DFT results

Experiment gives Si3N4 (P63/m) a volume of 10.39 Å³/atom (150 K, diffraction). beta-Si3N4 (started as P63) was studied in PBE+D3(BJ), where its volume equals 11 Å³ per atom.